formula	symmetry	case	method	result	measured
BeHgZn8Se6Te4	C2, No. 5	-	r²SCANh	computed smallest valence-to-conduction band gap at the same k-point 1.909 eV	-
C34H22S4	C2/m, No. 12	at 0.5 GPa	rVV10	cell parameter a 10.40 Å; unit cell dimension b 20.85 Å; unit-cell parameter c 5.871 Å; calculated density 1.476 g/cm3; mean nearest-neighbour distance 1.197 Å; d_min(S–first shell) 1.761 Å	C34H22S4 (C2/m): a = 10.868, b = 20.973, c = 5.946 Å (single crystal, 150 K, single-crystal X-ray diffraction, on the paper's own axes)
SrYCuS2Se	Cmcm, No. 63	-	PBEsol	harmonic mean of the directional hole effective masses 0.524 m_0	-
ordered SnS0.2Se0.6Te0.2	I4mm, No. 107	+2% [001] uniaxial strain, lateral dimensions fixed	r²SCAN	ΔE vs. the undeformed cell 2.218 meV atom⁻¹; tension-positive uniaxial stress 1.227 GPa	-
CuAgC4N6	Amm2, No. 38	-	HSE06	computed smallest valence-to-conduction band gap at the same k-point 3.850 eV	-
TiTa2Mo	P42/mmc, No. 131	-	PET-MAD-S 1.6 (machine-learned potential)	cell volume per atom 17.2 A^3/atom	-
barium metasilicate	P212121, No. 19	at 3 GPa	DD-r²SCANH	computed smallest valence-to-conduction band gap at the same k-point 8.487 eV	-
CrGa	Pm-3m, No. 221	[111] axis strained uniaxially by -1.6%	r²SCAN	net spin moment 0.00 Bohr magnetons per atom	-
Co4PdPt3	P-6m2	on the lattice of Co4Ni3Pd	PBEsol+SOC	net spin moment 1.01 Bohr magnetons per atom	-
Li4MnTe4	I-42m, No. 121	-	r²SCAN	cell volume per atom 28.5 A^3/atom	-
Y6In3O2	I4/mmm, No. 139	ε_biax = +1.6% in the (001) plane	PBEsol	average DOS within approximately ±0.4 eV of the Fermi level 0.525 states/eV per atom; ΔE vs. the undeformed cell 4.513 meV atom⁻¹; mean in-plane stress (negative in compression) 1.957 GPa	-
ordered AgBa0.5Sr0.25Ca0.25Bi	C2/m, No. 12	-	SevenNet-0 (machine-learned potential)	cell volume per atom 31.6 A^3/atom	-